Relaxed structures from a DFT study of Fe on Zr's site in ZrO2 (P42/nmc)

They can include metastable forms and reference structures, such as a clean host or a free molecule. Learned potentials proposed many of the starting structures, and made any amorphous part.

A periodic cell (FeO40Zr19, charge +6, atomic moments summing to 1.9 μB), relaxed in r2SCAN with forces of up to 0.27 eV/Å left:
60
Lattice="3.6008 7.2017 -5.2272 3.6008 7.2017 5.2272 7.2017 -3.6008 -5.2272" pbc="T T T"
O 9.926 2.857 -8.08
O 9.995 6.117 -7.93
O 7.974 4.481 -7.677
Zr 9.738 4.463 -6.592
Zr 6.205 4.428 -6.541
Zr 9.965 7.937 -6.431
O 6.036 6.25 -5.626
O 13.401 10.024 -5.486
O 10.217 2.835 -5.442
O 6.182 2.693 -5.306
O 10.017 6.154 -5.262
O 8.194 1.029 -5.095
O 8.086 4.47 -5.109
O 11.94 7.954 -5.06
O 8.078 8.016 -4.954
Zr 4.333 6.251 -4.157
Zr 8.25 6.221 -3.956
Zr 11.697 9.89 -3.956
Zr 8.184 -0.753 -3.937
Zr 8.081 2.748 -3.872
Zr 8.045 9.913 -3.948
Zr 4.595 2.838 -3.729
Zr 11.66 6.45 -3.675
O 6.262 6.351 -3.169
O 9.87 2.631 -2.855
O 6.319 10.148 -2.851
O 2.747 2.739 -2.812
O 9.796 9.762 -2.771
O 6.359 2.788 -2.726
O 9.859 6.538 -2.665
O 7.988 0.931 -2.462
O 4.572 4.589 -2.461
O 8.153 11.821 -2.483
O 4.633 0.871 -2.361
O 8.147 4.592 -2.432
O 11.809 8.217 -2.41
O 7.82 8.024 -2.26
O 4.764 8.097 -2.223
Fe 6.27 7.483 -1.851
Zr 6.254 11.837 -1.48
Zr 2.705 0.897 -1.367
Zr 6.38 4.276 -1.267
Zr 2.847 4.562 -1.281
Zr 10.074 8.227 -1.277
Zr 9.862 4.708 -1.171
O 6.203 6.339 -0.642
O 6.341 8.708 -0.274
O 6.423 2.543 -0.15
O 2.733 2.728 -0.236
O 9.741 6.556 -0.056
O 7.761 11.554 0.12
O 4.655 4.473 0.176
O 7.978 4.589 0.219
O 0.773 1.017 0.31
O 7.564 8.289 0.386
O 5.169 8.346 0.455
Zr 4.487 6.266 1.373
Zr 8.184 6.274 1.46
O 6.323 6.465 2.241
O 4.384 8.178 2.863

A periodic cell (FeO40Zr19, charge +5, atomic moments summing to 1 μB), relaxed in r2SCAN with forces of up to 0.29 eV/Å left:
60
Lattice="3.6008 7.2017 -5.2272 3.6008 7.2017 5.2272 7.2017 -3.6008 -5.2272" pbc="T T T"
O 9.91 2.815 -8.072
O 10.014 6.127 -7.957
O 7.996 4.466 -7.671
Zr 6.262 4.426 -6.551
Zr 9.749 4.471 -6.592
O 6.174 6.203 -5.568
O 10.231 2.826 -5.431
O 13.444 10.006 -5.441
O 6.309 2.804 -5.316
O 10.021 6.186 -5.277
O 8.173 4.461 -5.095
O 8.153 1.004 -5.023
O 11.916 8.005 -4.999
O 8.062 8.047 -4.871
Zr 4.389 6.206 -4.079
Zr 8.191 -0.818 -3.968
Zr 8.184 6.204 -3.992
Zr 8.065 9.928 -3.94
Zr 11.668 9.924 -3.921
Zr 4.569 2.679 -3.804
Zr 8.065 2.731 -3.847
Zr 11.581 6.532 -3.595
O 6.309 6.238 -3.027
O 2.718 2.666 -2.885
O 6.32 10.161 -2.867
O 9.874 2.618 -2.808
O 9.782 9.739 -2.751
O 6.319 2.762 -2.732
O 9.744 6.58 -2.657
O 8.166 11.839 -2.451
O 8 0.931 -2.407
O 8.154 4.522 -2.434
O 4.537 4.553 -2.436
O 4.702 7.951 -2.329
O 11.769 8.196 -2.327
O 4.597 0.849 -2.238
O 7.753 8.123 -2.211
Fe 6.256 7.529 -1.779
Zr 6.256 11.81 -1.428
Zr 2.675 0.891 -1.335
Zr 6.35 4.331 -1.301
Zr 2.825 4.587 -1.299
Zr 6.364 0.779 -1.191
Zr 9.872 4.595 -1.22
Zr 9.926 8.184 -1.114
O 6.238 6.426 -0.521
O 6.082 8.893 -0.462
O 2.745 2.755 -0.275
O 6.407 2.587 -0.156
O 9.987 6.326 -0.11
O 7.768 11.516 0.149
O 4.675 4.494 0.196
O 7.971 4.607 0.214
O 0.967 0.914 0.266
O 5.041 8.535 0.255
O 8.293 8.129 0.363
Zr 4.481 6.232 1.404
Zr 8.235 6.362 1.387
O 6.332 6.519 2.196
O 4.364 8.182 2.779

A periodic cell (FeO40Zr19, charge +5, atomic moments summing to 2.7 μB), relaxed in r2SCAN with forces of up to 0.13 eV/Å left:
60
Lattice="3.6008 7.2017 -5.2272 3.6008 7.2017 5.2272 7.2017 -3.6008 -5.2272" pbc="T T T"
O 9.924 2.83 -8.08
O 10.004 6.132 -7.956
O 7.987 4.459 -7.673
Zr 9.744 4.47 -6.596
Zr 6.258 4.413 -6.544
O 6.185 6.198 -5.58
O 10.225 2.818 -5.446
O 13.444 9.999 -5.446
O 6.311 2.797 -5.309
O 10.023 6.186 -5.278
O 8.178 4.456 -5.097
O 8.146 0.997 -5.021
O 11.908 8.006 -5.003
O 8.075 8.046 -4.873
Zr 4.376 6.179 -4.103
Zr 8.192 -0.831 -3.963
Zr 8.185 6.204 -4
Zr 8.062 2.725 -3.851
Zr 8.069 9.929 -3.944
Zr 11.67 9.918 -3.921
Zr 4.572 2.665 -3.793
Zr 11.584 6.528 -3.6
O 6.29 6.265 -3.047
O 2.723 2.686 -2.874
O 6.333 10.185 -2.875
O 9.875 2.63 -2.817
O 6.321 2.756 -2.726
O 9.748 6.583 -2.663
O 9.779 9.739 -2.743
O 8.179 11.856 -2.458
O 8.004 0.928 -2.406
O 8.145 4.533 -2.438
O 4.537 4.56 -2.446
O 4.721 8.04 -2.308
O 11.775 8.207 -2.336
O 4.592 0.858 -2.245
O 7.742 8.126 -2.213
Fe 6.247 7.53 -1.794
Zr 6.265 11.81 -1.445
Zr 2.666 0.888 -1.332
Zr 6.347 4.325 -1.296
Zr 2.822 4.568 -1.303
Zr 6.359 0.779 -1.195
Zr 9.868 4.59 -1.225
Zr 9.936 8.175 -1.111
O 6.235 6.421 -0.548
O 6.029 8.9 -0.407
O 2.743 2.747 -0.268
O 6.408 2.587 -0.151
O 9.99 6.315 -0.109
O 7.769 11.501 0.137
O 4.674 4.493 0.19
O 7.973 4.603 0.212
O 0.976 0.9 0.285
O 8.313 8.125 0.36
O 5.049 8.468 0.361
Zr 4.485 6.243 1.382
Zr 8.235 6.358 1.386
O 6.333 6.549 2.172
O 4.369 8.192 2.815

A periodic cell (FeO40Zr19, charge +5, atomic moments summing to 4.6 μB), relaxed in r2SCAN with forces of up to 0.58 eV/Å left:
60
Lattice="3.6008 7.2017 -5.2272 3.6008 7.2017 5.2272 7.2017 -3.6008 -5.2272" pbc="T T T"
O 9.865 2.728 -8.05
O 7.981 4.458 -7.675
Zr 6.213 4.443 -6.597
Zr 9.745 4.487 -6.615
O 6.054 6.216 -5.667
O 10.1 2.826 -5.378
O 13.451 10.016 -5.421
O 6.328 2.837 -5.324
O 10.066 6.185 -5.29
O 8.13 4.538 -5.102
O 8.118 8.031 -4.957
O 11.878 8.067 -4.954
O 8.124 0.989 -4.931
Zr 4.376 6.226 -4.044
Zr 8.243 6.251 -3.96
Zr 8.148 9.912 -4.046
Zr 8.118 -0.888 -3.928
Zr 8.124 2.805 -3.934
Zr 11.649 9.944 -3.89
Zr 4.638 2.674 -3.755
Zr 11.625 6.538 -3.601
O 6.296 6.555 -3.227
O 2.755 2.768 -2.833
O 6.459 9.481 -2.789
O 9.8 9.768 -2.763
O 6.289 -0.992 -2.746
O 6.437 2.651 -2.702
O 9.847 2.675 -2.742
O 9.819 6.509 -2.643
O 4.63 4.594 -2.451
O 8.111 4.609 -2.46
O 8.03 11.716 -2.517
O 8.178 0.634 -2.333
O 4.544 0.9 -2.272
O 4.491 7.968 -2.277
O 11.752 8.172 -2.27
O 7.993 7.981 -2.186
Fe 6.203 7.76 -1.918
Zr 2.656 0.909 -1.31
Zr 6.387 4.389 -1.287
Zr 2.836 4.572 -1.325
Zr 6.269 11.876 -1.295
Zr 6.367 0.769 -1.249
Zr 9.875 4.619 -1.245
Zr 9.95 8.202 -1.091
O 6.306 6.486 -0.712
O 6 8.972 -0.394
O 6.361 2.61 -0.156
O 2.742 2.776 -0.199
O 9.989 6.33 -0.094
O 4.663 4.534 0.159
O 7.99 4.589 0.208
O 7.772 11.511 0.174
O 0.922 0.918 0.253
O 8.32 8.175 0.375
O 5.09 8.429 0.415
Zr 8.157 6.389 1.325
Zr 4.43 6.228 1.386
O 6.279 6.433 2.169
O 4.406 8.19 2.814

A periodic cell (FeO40Zr19, charge +2, atomic moments summing to 1.8 μB), relaxed in r2SCAN with forces of up to 0.30 eV/Å left:
60
Lattice="3.6008 7.2017 -5.2272 3.6008 7.2017 5.2272 7.2017 -3.6008 -5.2272" pbc="T T T"
O 10.007 2.88 -8.052
O 10.034 6.074 -8.021
O 8.053 4.438 -7.637
Zr 6.309 4.474 -6.59
Zr 9.874 4.515 -6.44
O 6.292 6.252 -5.592
O 9.906 2.663 -5.42
O 6.335 2.811 -5.421
O 9.835 6.384 -5.414
O 13.419 9.962 -5.433
O 8.017 0.94 -5.041
O 8.212 4.511 -5.032
O 11.855 8.027 -5.015
O 7.964 8.164 -4.821
Zr 8.16 -0.853 -3.988
Zr 4.486 6.184 -4.01
Zr 8.04 6.292 -3.968
Zr 8.118 10.066 -4.005
Zr 4.531 2.678 -3.882
Zr 8.099 2.725 -3.912
Zr 11.703 9.916 -3.925
Zr 11.555 6.344 -3.839
O 2.662 2.551 -3.031
O 6.259 5.923 -3.045
O 6.337 10.305 -3.05
O 9.905 2.626 -2.822
O 6.312 2.813 -2.808
O 9.767 6.589 -2.79
O 9.791 9.743 -2.815
O 8.02 0.952 -2.416
O 4.416 4.418 -2.421
O 8.194 4.492 -2.415
O 11.761 8.2 -2.413
O 8.192 11.817 -2.433
O 4.59 0.885 -2.254
O 4.881 8.153 -2.251
O 7.617 8.073 -2.169
Zr 6.313 4.493 -1.425
Zr 2.699 4.585 -1.354
Zr 6.301 11.748 -1.437
Zr 2.699 0.925 -1.335
Zr 6.361 0.928 -1.242
Zr 9.856 4.506 -1.243
Fe 6.221 8.124 -1.225
Zr 9.935 8.142 -1.191
O 2.716 2.794 -0.372
O 6.287 6.631 -0.417
O 6.381 9.612 -0.437
O 6.387 2.672 -0.198
O 9.996 6.249 -0.203
O 4.727 4.634 0.16
O 7.958 4.609 0.215
O 7.884 11.616 0.16
O 4.292 8.175 0.31
O 1.026 0.875 0.356
O 8.462 8.088 0.407
Zr 4.485 6.38 1.331
Zr 8.25 6.306 1.381
O 6.347 6.476 2.211
O 4.404 8.158 2.92

A periodic cell (FeO40Zr19, charge +2, atomic moments summing to 1.9 μB), relaxed in r2SCAN with forces of up to 0.16 eV/Å left:
60
Lattice="3.6008 7.2017 -5.2272 3.6008 7.2017 5.2272 7.2017 -3.6008 -5.2272" pbc="T T T"
O 9.99 2.844 -8.037
O 10.01 5.962 -8.026
O 8.008 4.389 -7.63
Zr 6.266 4.383 -6.569
Zr 9.84 4.429 -6.418
O 6.271 6.189 -5.604
O 9.84 2.563 -5.417
O 6.25 2.682 -5.43
O 9.785 6.312 -5.439
O 13.4 9.888 -5.425
O 7.968 0.849 -5.021
O 8.148 4.419 -5.038
O 11.797 7.974 -4.997
O 7.977 8.087 -4.892
Zr 8.137 -0.924 -3.952
Zr 4.461 6.123 -4.003
Zr 8.021 6.213 -3.995
Zr 8.093 9.976 -4.014
Zr 4.472 2.608 -3.914
Zr 8.073 2.631 -3.901
Zr 11.531 6.256 -3.856
Zr 11.686 9.858 -3.922
O 6.247 5.87 -3.059
O 6.322 10.27 -3.06
O 9.862 2.552 -2.808
O 6.264 2.747 -2.838
O 9.751 6.486 -2.804
O 9.786 9.695 -2.836
O 7.979 0.876 -2.397
O 4.378 4.359 -2.436
O 8.16 4.42 -2.404
O 11.731 8.13 -2.397
O 8.164 11.753 -2.42
O 4.58 0.811 -2.344
O 7.748 8.056 -2.244
O 5.085 8.132 -2.133
Zr 2.683 0.843 -1.357
Zr 6.269 4.434 -1.441
Zr 6.265 11.676 -1.42
Zr 2.674 4.489 -1.34
Zr 6.31 0.871 -1.237
Zr 9.82 4.442 -1.227
Zr 9.91 8.057 -1.24
Fe 6.462 8.052 -1.142
O 6.21 6.508 -0.451
O 2.697 2.703 -0.366
O 6.328 9.61 -0.411
O 6.35 2.621 -0.217
O 9.909 6.212 -0.182
O 4.667 4.548 0.157
O 7.945 4.522 0.224
O 8.149 7.993 0.248
O 7.885 11.564 0.158
O 0.979 0.815 0.4
O 4.143 8.082 0.385
Zr 4.439 6.291 1.336
Zr 8.207 6.211 1.384
O 6.305 6.427 2.196
O 6.227 9.69 2.216
O 4.381 8.085 2.967

A periodic cell (FeO40Zr19, atomic moments summing to 3.8 μB), relaxed in r2SCAN with forces of up to 0.23 eV/Å left:
60
Lattice="3.6008 7.2017 -5.2272 3.6008 7.2017 5.2272 7.2017 -3.6008 -5.2272" pbc="T T T"
O 9.965 2.806 -8.141
O 8.114 4.492 -7.61
Zr 6.357 4.486 -6.609
Zr 9.94 4.533 -6.493
O 9.888 2.642 -5.539
O 6.364 2.772 -5.513
O 6.302 6.22 -5.482
O 9.863 6.397 -5.491
O 13.533 9.905 -5.52
O 8.046 0.902 -5.012
O 4.349 4.408 -5.024
O 8.209 4.52 -4.971
O 11.878 8.04 -5.017
O 8.024 8.125 -4.919
Zr 8.086 -0.894 -3.959
Zr 4.588 2.634 -3.953
Zr 8.128 2.68 -3.965
Zr 4.49 6.203 -4.005
Zr 11.748 9.867 -3.955
Zr 8.145 9.955 -3.963
Zr 8.126 6.309 -3.937
Zr 11.665 6.291 -3.924
O 2.731 2.704 -3.069
O 6.329 10.2 -3.092
O 6.319 -0.954 -2.878
O 9.914 2.677 -2.895
O 6.339 2.762 -2.889
O 9.893 6.442 -2.873
O 6.295 6.451 -2.863
O 9.927 9.85 -2.909
O 8.073 0.929 -2.39
O 4.558 4.571 -2.412
O 8.117 4.594 -2.377
O 11.762 8.157 -2.404
O 8.177 11.739 -2.392
O 4.523 0.935 -2.321
O 8.034 8.198 -2.265
O 4.619 8.275 -2.223
Fe 6.322 8.019 -1.592
Zr 2.74 4.516 -1.401
Zr 6.325 11.593 -1.4
Zr 2.712 0.872 -1.282
Zr 6.323 0.94 -1.348
Zr 9.896 4.459 -1.326
Zr 6.333 4.595 -1.279
Zr 9.929 8.097 -1.276
O 6.359 9.547 -0.585
O 2.735 2.741 -0.414
O 6.367 2.694 -0.279
O 10.01 6.22 -0.3
O 6.34 6.471 -0.298
O 4.631 4.548 0.211
O 8.069 4.515 0.236
O 1.024 0.868 0.329
O 4.186 8.111 0.387
O 8.486 8.063 0.368
Zr 4.521 6.328 1.292
Zr 8.125 6.295 1.296
O 6.33 6.364 2.334
O 4.506 8.146 2.923

A periodic cell (FeO40Zr19, atomic moments summing to 3.8 μB), relaxed in r2SCAN with forces of up to 0.16 eV/Å left:
60
Lattice="3.6008 7.2017 -5.2272 3.6008 7.2017 5.2272 7.2017 -3.6008 -5.2272" pbc="T T T"
O 9.906 2.812 -8.081
O 8.059 4.479 -7.587
Zr 6.305 4.502 -6.563
Zr 9.922 4.518 -6.47
O 6.274 6.281 -5.565
O 9.851 2.654 -5.464
O 6.306 2.784 -5.471
O 9.837 6.384 -5.46
O 13.444 9.937 -5.459
O 7.994 0.92 -4.976
O 4.337 4.472 -4.993
O 8.163 4.517 -4.971
O 11.78 8.082 -4.966
O 7.984 8.144 -4.835
Zr 8.093 -0.848 -3.927
Zr 4.499 2.71 -3.905
Zr 8.073 2.721 -3.911
Zr 4.463 6.249 -3.932
Zr 8.059 6.295 -3.921
Zr 11.596 6.329 -3.884
Zr 11.673 9.918 -3.91
Zr 8.082 10.008 -3.945
O 2.653 2.623 -2.982
O 6.263 6.007 -3.02
O 6.288 10.204 -3.011
O 6.275 2.799 -2.851
O 9.835 9.812 -2.859
O 6.337 -1.036 -2.83
O 9.873 2.633 -2.847
O 9.824 6.458 -2.831
O 8.014 0.942 -2.353
O 4.408 4.471 -2.361
O 8.142 4.487 -2.354
O 11.691 8.153 -2.362
O 8.14 11.765 -2.365
O 4.518 0.895 -2.256
O 4.663 8.092 -2.152
O 7.889 8.092 -2.136
Zr 6.275 4.554 -1.358
Zr 6.279 11.678 -1.353
Zr 2.677 0.921 -1.299
Zr 6.297 0.947 -1.261
Zr 2.641 4.544 -1.339
Zr 9.855 4.485 -1.26
Fe 6.28 8.112 -1.29
Zr 9.834 8.119 -1.24
O 6.284 6.5 -0.456
O 6.296 9.737 -0.45
O 2.689 2.764 -0.337
O 6.312 2.7 -0.235
O 9.92 6.253 -0.234
O 4.626 4.579 0.233
O 7.974 4.551 0.263
O 0.968 0.9 0.384
O 4.191 8.132 0.41
O 8.375 8.107 0.426
Zr 4.444 6.337 1.332
Zr 8.159 6.308 1.347
O 6.299 6.402 2.24
O 4.433 8.122 2.965

A periodic cell (FeO40Zr19, charge -4, atomic moments summing to 2.2 μB), relaxed in r2SCAN with forces of up to 0.20 eV/Å left:
60
Lattice="3.6008 7.2017 -5.2272 3.6008 7.2017 5.2272 7.2017 -3.6008 -5.2272" pbc="T T T"
O 9.881 2.562 -8.156
O 8.186 4.52 -7.561
Zr 10 4.535 -6.602
Zr 6.375 4.496 -6.484
O 6.481 2.641 -5.597
O 9.791 2.766 -5.583
O 9.822 6.323 -5.584
O 6.347 6.363 -5.485
O 13.559 9.81 -5.527
O 8.129 8.162 -5.051
O 4.682 4.474 -4.967
O 8.239 0.867 -4.884
O 8.007 4.544 -4.892
O 11.511 8.122 -4.921
Zr 8.101 -1.013 -3.972
Zr 8.073 6.407 -3.956
Zr 4.365 2.69 -3.92
Zr 8.11 2.704 -3.934
Zr 4.519 6.287 -3.903
Zr 11.719 6.305 -3.926
Zr 8.053 9.912 -3.895
Zr 11.698 9.91 -3.938
O 6.237 2.673 -2.963
O 9.973 2.749 -2.953
O 6.317 6.086 -2.957
O 6.257 10.114 -2.958
O 6.334 -0.736 -2.937
O 9.863 6.167 -2.942
O 9.911 10.025 -2.935
O 2.642 2.829 -2.77
O 4.409 8.076 -2.55
O 8.163 8.125 -2.527
O 4.448 0.928 -2.392
O 4.444 4.48 -2.352
O 8.105 1.107 -2.271
O 8.101 4.326 -2.277
O 11.617 8.087 -2.334
O 8.142 11.696 -2.341
Zr 6.248 4.5 -1.422
Zr 9.797 8.08 -1.384
Zr 6.338 11.67 -1.398
Zr 2.692 0.892 -1.349
Zr 6.292 0.958 -1.345
Zr 9.915 4.435 -1.341
Zr 2.619 4.504 -1.252
O 10.025 6.292 -0.371
O 2.664 2.627 -0.264
O 6.289 2.78 -0.301
O 6.361 6.052 -0.165
O 6.262 10.088 -0.165
Fe 6.329 8.049 -0.074
O 0.886 0.83 0.163
O 4.361 8.12 0.24
O 8.294 8.115 0.244
O 4.329 4.502 0.252
O 8.358 4.476 0.316
Zr 4.628 6.309 1.283
Zr 8.048 6.316 1.295
O 6.335 6.166 2.473
O 4.551 8.098 2.822

A periodic cell (FeO40Zr19, charge +1, atomic moments summing to 2.9 μB), relaxed in r2SCAN with forces of up to 0.13 eV/Å left:
60
Lattice="3.6008 7.2017 -5.2272 3.6008 7.2017 5.2272 7.2017 -3.6008 -5.2272" pbc="T T T"
O 9.955 2.806 -8.13
O 8.103 4.472 -7.633
Zr 6.34 4.476 -6.636
Zr 9.921 4.517 -6.465
O 6.286 6.22 -5.553
O 9.89 2.621 -5.501
O 6.372 2.785 -5.506
O 9.85 6.402 -5.468
O 13.498 9.94 -5.499
O 8.049 0.895 -5.018
O 8.211 4.52 -4.99
O 11.887 8.029 -5.033
O 8.014 8.143 -4.885
Zr 8.121 2.696 -3.985
Zr 4.474 6.214 -4.021
Zr 11.734 9.896 -3.956
Zr 8.149 10.013 -4.007
Zr 8.108 -0.882 -3.949
Zr 4.577 2.65 -3.94
Zr 8.147 6.318 -3.939
Zr 11.663 6.298 -3.909
O 2.727 2.674 -3.031
O 6.346 10.047 -3.011
O 9.884 2.646 -2.856
O 6.346 2.816 -2.866
O 6.289 6.454 -2.945
O 9.896 9.832 -2.91
O 6.355 -1.005 -2.835
O 9.911 6.437 -2.844
O 8.075 0.896 -2.418
O 4.539 4.566 -2.444
O 8.134 4.601 -2.404
O 11.759 8.172 -2.42
O 8.148 11.734 -2.424
O 4.552 0.916 -2.294
O 8.038 8.085 -2.187
O 4.618 8.188 -2.162
Fe 6.324 8.019 -1.636
Zr 2.727 4.541 -1.429
Zr 6.338 4.523 -1.358
Zr 6.312 11.6 -1.39
Zr 2.728 0.899 -1.28
Zr 6.348 0.914 -1.325
Zr 9.888 4.486 -1.326
Zr 9.935 8.091 -1.256
O 6.331 6.676 -0.487
O 6.36 9.473 -0.548
O 2.794 2.79 -0.383
O 6.376 2.68 -0.285
O 10.002 6.209 -0.25
O 4.747 4.615 0.193
O 7.979 4.57 0.212
O 7.905 11.602 0.179
O 1.06 0.89 0.35
O 4.13 8.124 0.424
O 8.539 8.081 0.417
Zr 8.2 6.306 1.328
Zr 4.461 6.355 1.328
O 6.335 6.382 2.221
O 4.501 8.116 2.945

A periodic cell (FeO40Zr19, atomic moments summing to 3.8 μB), relaxed in r2SCAN with forces of up to 0.13 eV/Å left:
60
Lattice="3.6008 7.2017 -5.2272 3.6008 7.2017 5.2272 7.2017 -3.6008 -5.2272" pbc="T T T"
O 9.943 2.807 -8.095
O 8.085 4.46 -7.598
Zr 6.334 4.477 -6.57
Zr 9.948 4.504 -6.48
O 6.308 6.257 -5.577
O 9.888 2.639 -5.48
O 6.322 2.759 -5.48
O 9.857 6.367 -5.468
O 13.464 9.92 -5.473
O 8.022 0.903 -4.982
O 4.359 4.446 -5.005
O 8.186 4.495 -4.982
O 11.813 8.06 -4.975
O 8.009 8.127 -4.85
Zr 4.489 6.217 -3.954
Zr 8.116 9.983 -3.955
Zr 8.125 -0.878 -3.933
Zr 4.527 2.679 -3.913
Zr 8.103 2.698 -3.921
Zr 8.082 6.275 -3.932
Zr 11.619 6.312 -3.888
Zr 11.704 9.899 -3.923
O 2.675 2.599 -2.998
O 6.282 6.006 -3.027
O 6.324 10.196 -3.028
O 9.9 2.616 -2.862
O 6.306 2.781 -2.862
O 9.865 9.792 -2.868
O 6.359 -1.046 -2.839
O 9.849 6.444 -2.838
O 8.043 0.92 -2.362
O 4.434 4.45 -2.375
O 8.165 4.481 -2.364
O 11.723 8.142 -2.371
O 8.173 11.753 -2.376
O 4.548 0.899 -2.269
O 4.69 8.128 -2.154
O 7.918 8.073 -2.153
Zr 6.3 4.54 -1.367
Zr 6.308 11.661 -1.367
Zr 2.704 0.9 -1.312
Zr 6.326 0.927 -1.273
Zr 2.672 4.522 -1.343
Zr 9.881 4.471 -1.272
Fe 6.304 8.1 -1.304
Zr 9.861 8.097 -1.252
O 6.277 6.483 -0.468
O 6.335 9.717 -0.469
O 2.702 2.742 -0.351
O 6.347 2.68 -0.246
O 9.955 6.233 -0.241
O 4.646 4.552 0.222
O 7.995 4.539 0.252
O 0.998 0.872 0.377
O 4.216 8.12 0.406
O 8.393 8.08 0.407
Zr 4.478 6.319 1.315
Zr 8.189 6.287 1.339
O 6.33 6.399 2.23
O 4.458 8.1 2.959

A periodic cell (FeO40Zr19, atomic moments summing to 3.9 μB), relaxed in r2SCAN with forces of up to 0.25 eV/Å left:
60
Lattice="3.6008 7.2017 -5.2272 3.6008 7.2017 5.2272 7.2017 -3.6008 -5.2272" pbc="T T T"
O 9.933 2.792 -8.088
O 8.115 4.494 -7.568
Zr 6.362 4.476 -6.526
Zr 10.048 4.493 -6.539
O 6.301 6.298 -5.576
O 6.253 2.709 -5.476
O 9.954 2.688 -5.476
O 13.451 9.935 -5.474
O 9.916 6.291 -5.448
O 8.094 0.922 -4.96
O 4.387 4.491 -4.988
O 8.113 4.476 -4.96
O 8.089 8.098 -4.911
O 11.791 8.063 -4.943
Zr 8.161 -0.873 -3.928
Zr 4.508 2.72 -3.928
Zr 8.104 2.698 -3.892
Zr 4.497 6.279 -3.934
Zr 8.048 6.27 -3.927
Zr 11.608 6.311 -3.87
Zr 8.109 9.919 -3.935
Zr 11.705 9.9 -3.926
O 2.672 2.578 -2.997
O 6.273 5.924 -3.048
O 6.334 10.276 -3.048
O 9.92 2.619 -2.876
O 6.288 2.779 -2.877
O 9.876 9.808 -2.861
O 6.387 -1.02 -2.833
O 9.823 6.417 -2.833
O 4.401 4.418 -2.353
O 8.207 11.785 -2.353
O 4.575 0.872 -2.312
O 8.045 0.953 -2.329
O 8.165 4.449 -2.33
O 11.694 8.108 -2.342
O 4.749 8.104 -2.246
O 7.862 8.098 -2.249
Zr 2.705 0.899 -1.38
Zr 6.274 4.479 -1.385
Zr 6.335 11.722 -1.385
Zr 2.645 4.522 -1.298
Zr 9.762 8.108 -1.313
Zr 6.325 0.886 -1.239
Zr 9.884 4.513 -1.239
Fe 6.305 8.1 -1.034
O 6.248 6.397 -0.478
O 6.356 9.802 -0.478
O 2.706 2.701 -0.349
O 6.359 2.665 -0.247
O 9.893 6.309 -0.22
O 4.617 4.506 0.239
O 0.915 0.9 0.318
O 8.016 4.537 0.283
O 4.471 8.119 0.315
O 8.128 8.08 0.312
Zr 4.498 6.277 1.299
Zr 8.202 6.287 1.359
O 6.335 6.421 2.23
O 4.434 8.128 2.919

A periodic cell (FeO40Zr19, charge -3, atomic moments summing to 3 μB), relaxed in r2SCAN:
60
Lattice="3.6008 7.2017 -5.2272 3.6008 7.2017 5.2272 7.2017 -3.6008 -5.2272" pbc="T T T"
O 9.901 2.68 -8.13
O 8.129 4.507 -7.563
Zr 9.987 4.522 -6.557
Zr 6.354 4.504 -6.516
O 9.863 6.343 -5.551
O 6.347 2.705 -5.541
O 9.853 2.693 -5.543
O 6.316 6.312 -5.497
O 13.507 9.877 -5.51
O 8.081 8.122 -4.982
O 8.11 0.884 -4.924
O 4.518 4.49 -4.928
O 8.09 4.514 -4.924
O 11.679 8.103 -4.942
Zr 8.126 -0.936 -3.913
Zr 4.472 2.679 -3.933
Zr 8.105 2.698 -3.921
Zr 4.519 6.312 -3.894
Zr 8.088 6.333 -3.911
Zr 11.721 6.284 -3.95
Zr 8.093 9.887 -3.895
Zr 11.707 9.9 -3.923
O 6.315 -0.882 -2.918
O 2.682 2.679 -2.862
O 6.29 2.69 -2.92
O 9.92 2.71 -2.921
O 6.302 6.096 -2.93
O 9.898 6.277 -2.917
O 9.91 9.923 -2.902
O 6.308 10.105 -2.93
O 4.514 8.091 -2.408
O 8.1 8.109 -2.408
O 4.494 0.915 -2.348
O 8.1 0.948 -2.302
O 4.46 4.465 -2.294
O 8.111 4.454 -2.303
O 11.683 8.095 -2.336
O 8.149 11.74 -2.294
Zr 2.706 0.899 -1.309
Zr 6.302 0.947 -1.329
Zr 2.656 4.496 -1.288
Zr 9.91 4.451 -1.329
Zr 6.283 4.582 -1.288
Fe 6.307 8.101 -1.316
Zr 9.827 8.078 -1.328
Zr 6.328 11.62 -1.288
O 2.683 2.687 -0.269
O 6.294 2.723 -0.281
O 9.939 6.255 -0.322
O 6.308 6.311 -0.211
O 6.291 9.89 -0.21
O 0.917 0.876 0.244
O 4.478 4.508 0.301
O 8.119 4.495 0.284
O 4.295 8.103 0.314
O 8.305 8.096 0.312
Zr 4.54 6.319 1.295
Zr 8.095 6.312 1.277
O 6.328 6.32 2.365
O 4.517 8.084 2.879
